Computed values

- In3OBr (space group R3m): r2SCAN magnetization M 0.00 Bohr magnetons per atom
- Ba₂LuCuO₄ (space group P4/mmm): r2SCAN, of the electrons alone, at long wavelengths RI 2.063, birefringence δ 0.008
- NdTbO₃ (space group P3m1): r2SCAN, quasi-harmonic to first order average linear CTE at 300 K (r2SCAN) 10.9 ppm/K, average linear thermal expansion coefficient from 300 to 1000 K calculated with r2SCAN 12.0 ppm/K, average Grüneisen parameter at 300 K (r2SCAN) 1.89, r2SCAN thermal pressure coefficient at 300 K 4.42 MPa/K
- CsBO₂ (space group Cmc2₁): r2SCAN volume per atom 18.5 Å^3/atom; vs measured: CsBO2 (R-3c): volume = 18.71 Å³/atom (diffraction)
- TcAs (space group Pnma): r2SCAN magnetization M 0.00 Bohr magnetons per atom
- shandite-type Pd₃Pb₂Se₂: PBEsol with the coupling to phonons electronic specific heat coefficient γ 16.20 mJ/(mol K²)
- K₂Lu₃Zn₆Ge₄ (space group P3̄m1): r2SCAN volume per atom 22.1 Å^3/atom
- δ-ZnCl₂: r2SCAN volume per atom 25.8 Å^3/atom; vs measured: ZnCl2 (P21/c): volume = 25.33 Å³/atom (diffraction)
- Ca₂CuPBr₂ (space group P6₃/mmc): r2SCAN+rVV10 theoretical EP at the smallest direct gap 4.89 eV
- Sr₃UN₄ (space group Fmm2): Boltzmann equation in r2SCAN coherence fraction κC/(κP + κC) at 300 K from r2SCAN BTE calculations 6 %, orientation-averaged phonon thermal conductivity at 300 K from r²SCAN Boltzmann transport calculations 4.84 W/mK, r2SCAN anisotropy ratio (max/min) of the lattice thermal conductivity κL at 300 K 1.6, minimum over directions of the r2SCAN lattice thermal conductivity (LTC) at 300 K 3.80 W/mK, mean fractional phonon linewidth ⟨Γ/ω⟩ at T = 300 K from r²SCAN 3.6 %
- CaAl₂O₄ (space group Fd3̄m): HSE06 volume per atom 10.7 Å^3/atom; vs measured: CaAl2O4 (P21/c): volume = 12.73 Å³/atom (diffraction)
- PdTe (space group P4/nmm): r2SCAN ΔHf -0.23 eV per atom; vs measured: PdTe (P63/mmc): formation enthalpy = -39 kJ/mol (298 K)
- Lu₂RhCl₂ (space group P3̄m1): r2SCAN+rVV10 intraband plasma frequency maximised over crystal directions 3.04 eV, plasma frequency anisotropy (ωp,max − ωp,min) 2.33 eV
- NaAu4Cd2 (space group I4/mmm): r2SCAN volume per atom 20.0 Å^3/atom
- BaPdP₂ (space group Cmcm): r2SCAN+rVV10 volume per atom 23.6 Å^3/atom
- SnBr₂ (space group Pnma): r2SCAN+rVV10 maximum zone-center phonon frequency without the nonanalytic correction 179 cm^-1, position of the strongest Raman peak between 120 and 400 cm⁻¹ 145 cm^-1, Raman scattering efficiency of the strongest peak in the 120–400 cm⁻¹ range 2348.1 10⁻⁹ per cm and steradian, combined scattering efficiency of all Raman peaks from 120 to 400 cm⁻¹ (longitudinal optical phonons omitted) 2834.2 10⁻⁹ per cm and steradian, area of the dominant Raman band in the 120–400 cm⁻¹ window normalised to the whole-spectrum area 40 %